First-principles data

- Mo3SSe3Te2 (P3m1), on the lattice of Zr3SSe3Te2: r2SCAN+rVV10 mean nearest-neighbor separation 2.617 Å, average distance from the Mo site to its 6 nearest neighbors 2.659 Å
- Sc3Pd2Zn (P4/mmm): HSE B_0 99 GPa
- BaCaBiTaO6 (R3): GGA-PBEsol (remark: doubtful: two programs disagree under PBEsol) hole effective mass (harmonic mean over directions) 0.886 mₑ
- ZrP (R3m): DFT-LDA basal-plane resistivity scaling figure of merit (ρ_0λ) 35.95 10⁻¹⁶ Ω m², ρλ along the c-axis 79.89 10⁻¹⁶ Ω m²
- HfAuSn (F-43m): HISS+SOC mean atomic volume 22.2 Å³/atom
- MgSn5 (Cmmm): HSE (remark: doubtful: it relaxed to a cell whose proportions differ from the given one's by over 8%) density of electronic states g(E) within roughly 0.2 eV on either side of the Fermi level 0.429 states/eV per atom
- Cd3PbSeTe3 (R3m): GGA-PBEsol (remark: doubtful) one-third of the trace of the high-frequency dielectric tensor 9.151, n_∞ (orientational average) 3.025
- Li3OI (Pm-3m): HSE theoretical bandgap 5.35 eV
- Cu3PSe4 (P-43m): PET-MAD-S 1.6 (machine-learned potential) E_form -0.18 eV atom⁻¹
- half-Heusler HfRhBi, at the lattice parameters of HfRhSb: r²SCAN min. optical phonon freq. at Γ (imag. as negative) 149.8 cm-1, double refraction (n_e − n_o) 0.000
- RbNaAuAs (Ama2): r2SCAN+D4 theoretical smallest valence-to-conduction band gap at the same k-point 1.381 eV
- Sc2Rh3Ge (R-3m): MACE-MPA-0 (machine-learned potential) B_0 145 GPa
- ZrSiC2 (P6_3mc): r2SCAN+rVV10 electron effective mass m* 0.25 mₑ
- Ga7Sb5As2 (R3m), at 2 GPa: r²SCAN mean atomic volume 26.2 Å³/atom
- Ta5Hg (P4/mmm): rev-vdW-DF2 density of electronic states g(E) within roughly 0.2 eV on either side of the Fermi level 1.101 states/eV per atom
- Cs2Te5 (C2/m): GGA-PBEsol (remark: without LO-TO splitting) highest Γ-point phonon frequency 149 cm-1
- LiTiPtTl (F-43m): PET-OMat-S (machine-learned potential) longitudinal sound velocity v_l (polycrystalline) 3.908 km/s, transverse sound velocity v_t of the polycrystalline aggregate 1.913 km/s, Θ_D (elastic) 250.7 K
- CsRb2KS2 (P-4m2): AFQMC cohesive energy per atom 2.735 eV atom⁻¹
- CuHf2Sb3 (P-4m2): r²SCAN (remark: without LO-TO splitting) highest Γ-point phonon frequency 172 cm-1
- SrTlB2O6 (R-3): r²SCAN (remark: without LO-TO splitting) highest Γ-point phonon frequency 1242 cm-1
- AlB3N3P (R3m): r2SCAN-L theoretical bandgap 0.00 eV
- HfZrS3Te (P3m1): optB88-vdW elastic modulus C33 42.73 GPa, elastic modulus C44 11.05 GPa, ν_H 0.239
- In7Pb2 (P-31m): r2SCAN+SOC mean atomic volume 27.5 Å³/atom
- AgAlS2 (R3m): GGA-PBEsol mean atomic volume 18.0 Å³/atom [measured: AgAlS2 (P3m1): volume 18.14 Å³/atom (diffraction)]
- AgBO2 (C2/m): MACE-MPA-0 (machine-learned potential) min. optical phonon freq. at Γ (imag. as negative) 74.16 cm-1
- Cd4SeSPo2 (I-4): sX-LDA theoretical bandgap 0.36 eV
- NaYIn2Br6 (R3), shear strain of +5.4% between the [0001] and [11-20] directions: GGA-PBEsol min. optical phonon freq. at Γ (imag. as negative) 38.10 cm-1, one-third of the trace of the high-frequency dielectric tensor 4.115, n_∞ (orientational average) 2.029
- LaTi2Ni (P4/mmm), on the lattice of LaSc2Ni: GGA-PBEsol basal-plane resistivity scaling figure of merit (ρ_0λ) 9.642 10⁻¹⁶ Ω m², ρλ along the c-axis 12.57 10⁻¹⁶ Ω m²
- Zr2TiRh (P4/mmm): RPA@PBEsol (remark: doubtful: it includes the strain energy of another functional's geometry) E_form -0.39 eV atom⁻¹
- ordered Cd0.5Zn0.5S (P3m1), +2% (0001) biaxial strain: WC theoretical smallest valence-to-conduction band gap at the same k-point 1.242 eV
- AlZn (Cm): GGA-PBEsol mean atomic volume 15.3 Å³/atom
- K2HSeI (P2_1/m): r²SCAN lattice parameter a 6.978 Å, b-axis length 5.095 Å, c 9.434 Å, crystallographic density D_x 2.845 g/cm³, mean nearest-neighbor separation 2.482 Å, β (conventional cell) 97.14 °